First-principles data

Q: What does r²SCAN give for La2NiOsI [P-6m2, #187]?
A: The V/N is 27.3 A^3/atom.

In the lab, BiReO4 (Cmcm) shows a volume of 13.20 Å³/atom (diffraction).
Task: estimate the r2SCAN+rVV10 result for BiReO4 [Cmcm, #63].
Answer: V/N 13.1 A^3/atom

Task: estimate the r2SCAN+rVV10 result for Na6SbSI [F-43m, #216].
Answer: heat of formation -0.78 eV/atom

As measured, Si2ON2 (Cmc21) has a volume of 11.81 Å³/atom (diffraction).
Task: estimate the GGA-PBEsol result for disilicon dinitride oxide [Cmc21, #36].
Answer: V/N 12.0 A^3/atom

Task: estimate the RPBE result for MgNb2N4 [Cc, #9] (compare: mixture).
Answer: RPBE equilibrium volume 12.85 A^3/atom and E_form (GGA-RPBE) -0.769 eV/atom

Q: What does GGA-PBE give for V2SiO7 [I-4, #82]?
A: The theoretical band gap Eg is 3.23 eV.

Q: What does r²SCAN give for CsFe4As4 [Cmmm, #65]?
A: The calculated density is 4.60 g/cm3, the energy above the lowest-energy combination of other phases is 51 meV per atom, the cohesive energy (E_coh) is 3.65 eV/atom and the D(EF) is 0.22 per eV per atom.

Task: estimate the GGA-PBE result for Ca5Ge3H [I4/mcm, #140].
Answer: net spin moment 0.07 μB/atom

Q: What does r²SCAN give for CsLaZn3Te5 [R3m, #160]?
A: The V/N is 34.3 A^3/atom.

Q: What does r2SCAN+rVV10 give for BaIrSi [P4/nmm]?
A: The calculated density is 7.08 g/cm3.

Q: What does GGA-PBEsol give for AgPdO3 [Cmmm, #65]?
A: The O p character at EF is 55 %.

Task: estimate the r2SCAN+U+rVV10 result for ScTi3O6 [I213, #199].
Answer: heat of formation -3.33 eV/atom

Q: What does r²SCAN give for Al3PSe3 [Pmn21, #31]?
A: The theoretical band gap Eg is 0.98 eV.

Task: estimate the r²SCAN result for BaYMn2O6 [Fm-3m, #225].
Answer: calculated density 6.24 g/cm3, energy above the lowest-energy combination of other phases 165 meV per atom, cohesive energy (E_coh) 5.63 eV/atom and D(EF) 0.10 per eV per atom

Task: estimate the r2SCAN+rVV10 result for Fe4O5(OH)3 [P1, #1].
Answer: net spin moment 0.00 μB/atom

Task: estimate the r2SCAN+rVV10 result for RbNi4O8 [Cmcm].
Answer: V/N 14.0 A^3/atom

Task: estimate the r²SCAN result for ScCuGa [Imm2, #44].
Answer: heat of formation -0.56 eV/atom

Task: estimate the GGA-PBE result for spinel FeV2O4.
Answer: theoretical band gap Eg 0.00 eV

Task: estimate the r²SCAN result for CsMnHO [Ima2, #46].
Answer: largest atomic magnetic moment 3.53 Bohr magnetons, spontaneous magnetization 0.00 T and energy of the lowest non-ferromagnetic order relative to the ferromagnetic state -151 meV per magnetic atom

Q: What does r²SCAN give for MnSiN2 [P41212]?
A: The largest atomic magnetic moment is 3.87 Bohr magnetons, the spontaneous magnetization is 0.00 T and the energy of the lowest non-ferromagnetic order relative to the ferromagnetic state is -231 meV per magnetic atom.

Task: estimate the r2SCAN+rVV10 result for Bi2MnO3F3 [P-1, #2].
Answer: heat of formation -2.13 eV/atom

Task: estimate the HSE06 result for Ba2MgUO6 [Fm-3m].
Answer: theoretical Eg (direct) 3.95 eV

Q: What does HSE06 give for cubic perovskite rubidium germanium iodide?
A: The theoretical band gap Eg is 0.63 eV.

When HfF4 (monoclinic, C2/c) is measured, the formation enthalpy is -461.4 kcal/mol (298 K).
Q: What does r²SCAN give for HfF4 [Pnma]?
A: The heat of formation is -4.03 eV/atom.